r2SCAN+U run on manganese plutonium fluoride (MnPuF6) [Fm-3m] finished: maximum on-site magnetic moment = 4.15 μB, net magnetization = 0.69 T, E(lowest non-FM order) − E(FM) = 31 meV per magnetic atom
DFT (PBE) run on LaAl intermetallic [Cmcm] finished: net spin moment = 0.00 Bohr magnetons per atom
r2SCAN meta-GGA run on rubidium difluorophosphate (RbPO2F2) [Pnma] finished: volume = 16.8 Å³ per atom [experiment: volume = 17.12 Å³/atom (diffraction)]
r2SCAN meta-GGA run on calcium platinum hydride (Ca2PtH5) [Cmmm] finished: volume = 11.4 Å³ per atom
r2SCAN meta-GGA run on LuScNi2 intermetallic [Pmmn] finished: modulus of rigidity = 30 GPa, E = 83 GPa
r2SCAN+U run on NiCo2TeO6 [R3] finished: calculated Eg = 2.17 eV
r2SCAN meta-GGA run on manganese tin antimonide (Mn3Sn2Sb) [Cmcm] finished: volume = 20.9 Å³ per atom
r2SCAN+rVV10 run on rubidium lead trichloride (RbPbCl3) [R-3] finished: volume = 35.3 Å³ per atom